Calculated properties

Calculations on Si substituting for As in In2PAs [C222] (under +1% of biaxial strain in the (110) plane ({100} on the underlying cubic axes), 1 in 8) with PBEsol (remark: doubtful: it includes the strain energy of another functional's geometry) yield a ΔE_sub of 1.5 eV.
In the lab, ZrO2 (tetragonal, P42/nmc) shows a mean surface energy of 0.9 J/m² (powder, nanostructure, surface enthalpy, nanocrystalline, area from XRD crystallite size, oxide melt solution calorimetry). Calculations on tetragonal zirconium dioxide(100) surface (7.2 Å film) with LDA (remark: doubtful: it includes the strain energy of another functional's geometry) yield a surface energy γ of 1.3 J m⁻².
With PBE, we obtain for a neutral Ga vacancy (V_Ga) (site 1 of 3) in InGa3AlSb5 [Imm2, No. 44] (30-atom cell) a mean outward NN displacement Δr around the defect of -0.327 angstrom and a largest displacement of a host atom of 0.412 angstrom.
With r²SCAN0, we obtain for TiSn3S8 [R-3m] a calculated largest eigenvalue gap in the neighborhood of the Fermi level of 2.197 eV and a calculated energy gap between occupied and unoccupied states of 2.197 eV.
Calculations on Hf3ZrO8 [I-42m, No. 121] with PBE yield a volume per atom of 11 Å³ per atom.
Calculations on YInGa4Sc2N8 [I-4m2, No. 119] with PBEsol yield an electron effective mass of 0.23 m0.
Measurements on Ni (Fm-3m) find a mean surface energy of 1.9 J/m² (solid-vapour, near melting point). Calculations on hcp nickel(0001) surface [P6_3/mmc, No. 194] (12.3 Å film) with EAM (force field) yield a surface energy γ of 1.4 J m⁻².
In the lab, SiC (phase not stated) shows a formation enthalpy of -65.3 kJ/mol (298 K, marked uncertain). With PBE, we obtain for silicon carbide [Pm, No. 6] a heat of formation of 0.5 eV/atom.
Calculations on a neutral Se-on-Bi antisite (Se_Bi) in bismuth oxyselenide [I4/mmm, No. 139] (25-atom cell, from the pure elements) with PBEsol (remark: doubtful: it includes the strain energy of another functional's geometry) yield a formation energy of 2.8 eV.
Calculations on an As dopant on an O site (As_O) (site 3 of 3) in Sn3GeO8 [Immm, No. 71] (1 in 16) with r²SCAN+D3(BJ) (remark: doubtful: it includes the strain energy of another functional's geometry) yield a ΔE_sub of 7.4 eV.
With LDA, we obtain for a sheet of orthorhombic SiP [Cmc21] (1 layer) (remark: doubtful: it includes the strain energy of another functional's geometry) a heat of formation of -0.1 eV/atom.
With HSE06@PBE, we obtain for Ga3P2As(11-20) surface [P3m1, No. 156] (5.8 Å film) a conduction band minimum below the vacuum level of 4.7 eV.
Calculations on IrFe2Ni [P4/mmm, No. 123] with PBEsol (remark: doubtful: the average over energy may be far from the value at the Fermi level itself, and can even change the other way) yield a near-Fermi-level density of states (DOS, window half-width ≈ 0.4 eV) of 1.248 states/eV per atom and a spin polarization around the Fermi energy of -27.76 %.
With PBEsol, we obtain for a neutral Li interstitial (Li_i) in chalcopyrite lithium indium telluride (32-atom cell, from the pure elements) a formation energy of -0.3 eV.
Calculations on the (111) facet of awaruite (Ni3Fe) (4.0 Å film) with PW91 yield a calculated band gap of 0.0 eV.
Calculations on a sheet of Zr8S12TeSe3 with r2SCAN yield a m_h* (harmonic average over directions) of 0.227 m0.
Experiment gives WN (phase not stated) a work function of 5 eV (capacitor top electrode material). With PW91, we obtain for the (11-20) surface of delta-WN [P-6m2] (5.7 Å film) an electron work function of 4.2 eV.
Calculations on MnCoP [P-62m, No. 189] with revTPSS yield a near-Fermi-level density of states (DOS, window half-width ≈ 0.4 eV) of 0.558 states/eV per atom, a spin polarization around the Fermi energy of -41.28 % and a highest spin moment of any atom of 2.839 Bohr magnetons.
Calculations on Cd2HgSTe2(010) surface [Imm2, No. 44] (4.5 Å film) with LDA yield a surface energy γ of 0.3 J m⁻².
With PET-OMat-S (machine-learned potential), we obtain for CoFe(110) surface [Pm-3m, No. 221] (15.4 Å film) a surface energy γ of 2.3 J m⁻².
With r2SCAN, we obtain for a Ga dopant on a Zn site (Ga_Zn) (site 4 of 6) in Zn6S2SeTe3 [P3m1, No. 156] (16.7% Ga) a lattice constant a of 4.179 angstrom, a cell length c of 19.96 angstrom, an avg. dopant–NN distance (4 neighbors) of 2.536 angstrom and a per-atom volume change ΔV/V_0 of 2.640 %.
With PET-OMAD-S (machine-learned potential), we obtain for Si5Ge3 [P-43m, No. 215] a bulk modulus B_0 of 80 GPa.
With optB88-vdW, we obtain for WGeSi [I4mm, No. 107] a near-Fermi-level density of states (DOS, window half-width ≈ 0.2 eV) of 0.180 states/eV per atom, an average Fermi velocity of 4.564 10⁵ m/s, a Hill-averaged shear modulus G_H of 146.1 GPa, a Young's modulus (Voigt–Reuss–Hill average) of 347.4 GPa, an elastic stiffness c11 of 346.2 GPa and an elastic stiffness c12 of 117.8 GPa.
With PBEsol, we obtain for KAgCu6O4 [R-3m, No. 166] a bulk modulus B_0 of 76 GPa.
Calculations on Tb3Al [Pm-3m, No. 221] with PBE yield a net spin moment of 4.5 μ_B/atom.
With PBE, we obtain for VNbO4(100) surface [I-4m2, No. 119] (7.8 Å film) a net spin moment of 0.3 μ_B/atom.
As measured, LiBr (Fm-3m) has a band gap of 7.6 eV. Calculations on rock-salt lithium bromide with GW (G0W0@PBE) yield a calculated band gap of 7.3 eV.
With LDA, we obtain for Sb substituting for Se (site 1 of 3) in W3MoS5Se3 [P3m1] (1 in 9) (remark: doubtful: it includes the strain energy of another functional's geometry) a ΔE_sub of 2.2 eV.
In the lab, InP (F-43m) shows a volume of 25.41 Å³/atom (diffraction). With PBE+D3, we obtain for indium phosphide a volume per atom of 26 Å³ per atom.
With HSE06@PBE, we obtain for Li2TaSbO6 [R-3, No. 148] a calculated band gap of 4.7 eV.
With HSE06@PBE, we obtain for Ag2ZnSiSO3 [Pc, No. 7] a calculated band gap of 2.1 eV.
Calculations on PbGe(110) surface [F-43m, No. 216] (13.6 Å film) with PBE yield a mean nearest-neighbour distance of 2.783 angstrom, a geometric slab thickness excluding atomic radii of 12.09 angstrom and a shortest interatomic contact of 2.756 angstrom.